{"formula": "hafnium germanate", "sg": "P-4m2", "case": "fixed HfZrO₄ cell", "xc": "SCAN", "computed VBM–CBM gap [eV]": 0.39}
{"formula": "CsTiICl₂", "sg": "P4/mmm", "xc": "PBEsol", "computed VBM–CBM gap [eV]": 0.00}
{"formula": "cubic lead(II) titanate", "xc": "LDA", "computed VBM–CBM gap [eV]": 1.51}
{"formula": "TaCrP₈", "sg": "C2", "case": "+2% (001) biaxial strain, out-of-plane dimension fixed", "xc": "RPBE", "computed VBM–CBM gap [eV]": 0.00}
{"formula": "Sc₃B₅N₈", "sg": "C2", "xc": "BLYP", "computed VBM–CBM gap [eV]": 2.55}
{"formula": "ZrTi₂Si₂Ge", "sg": "Cmmm", "case": "under uniaxial strain of +1.5% in the [100] direction, other dimensions fixed", "xc": "PBE", "computed VBM–CBM gap [eV]": 0.00}
{"formula": "zinc-blende beryllium monosulfide", "sg": "F-43m", "xc": "PBE+SOC", "computed VBM–CBM gap [eV]": 3.07, "observed": "band gap = 5.5 eV"}
{"formula": "CdHgSSe", "sg": "R3m", "xc": "HSE06", "computed VBM–CBM gap [eV]": 0.78}
{"formula": "tungsten(IV) sulfide", "case": "nanosheet", "xc": "HSE06", "remark": "doubtful: the step to a band edge, which was taken from another method's bands, may not hold here", "computed VBM–CBM gap [eV]": 2.40}
{"formula": "Pb₂STe", "sg": "C2/m", "case": "[001] axis strained uniaxially by -1.5%", "xc": "PBEsol", "computed VBM–CBM gap [eV]": 0.29}
{"formula": "Ba₂ZrPbO₆", "sg": "P4/mmm", "case": "fixed Ba₂TiPbO₆ cell", "xc": "HSEsol", "computed VBM–CBM gap [eV]": 1.83}
{"formula": "Al₂PAs", "sg": "R3m", "case": "biaxial ε∥ = -0.5%, (0001) plane", "xc": "GW (G0W0@PBE)", "computed VBM–CBM gap [eV]": 2.01}
{"formula": "W₅MoN₆", "sg": "P-6m2", "case": "at 10 GPa", "xc": "LDA", "computed VBM–CBM gap [eV]": 0.00}
{"formula": "Ga₃PAs₂", "sg": "P3m1", "xc": "PBE+D3(BJ)", "computed VBM–CBM gap [eV]": 0.73}
{"formula": "alpha-titanium", "sg": "P6₃/mmc", "case": "biaxial ε∥ = +0.5%, (0001) plane", "xc": "r2SCAN", "computed VBM–CBM gap [eV]": 0.00, "observed": "unstrained Ti (P63/mmc): band gap = 0 eV (a metal, no gap)"}
{"formula": "BiFeO3", "sg": "R3m", "xc": "LDA", "computed VBM–CBM gap [eV]": 0.58}
{"formula": "hexagonal trisodium phosphide", "case": "fixed Na₃As cell", "xc": "PBEsol", "computed VBM–CBM gap [eV]": 0.26}
{"formula": "InGa₃Al₂N₆", "sg": "P-4m2", "xc": "r2SCAN", "computed VBM–CBM gap [eV]": 1.75}
{"formula": "Ti₂PtPdSi₂", "sg": "Pmn2₁", "case": "biaxial ε∥ = +3%, (100) plane", "xc": "HSE06", "computed VBM–CBM gap [eV]": 0.00}
{"formula": "KMnP", "sg": "P4/nmm", "case": "+3% (001) biaxial strain, out-of-plane dimension fixed", "xc": "PBE", "remark": "not the ground state", "computed VBM–CBM gap [eV]": 0.00}
{"formula": "Mn5FeSn2", "sg": "Amm2", "case": "-1.2% biaxial strain in the (010) plane", "xc": "rev-vdW-DF2", "computed VBM–CBM gap [eV]": 0.00}
{"formula": "Pd2Na", "sg": "P63/mmc", "xc": "WC", "computed VBM–CBM gap [eV]": 0.00}
{"formula": "LuVAg", "sg": "Fmm2", "xc": "PBE", "computed VBM–CBM gap [eV]": 0.00}
{"formula": "Al₄PAs₂Sb", "sg": "Pm", "xc": "HSE06@PBE", "computed VBM–CBM gap [eV]": 1.57}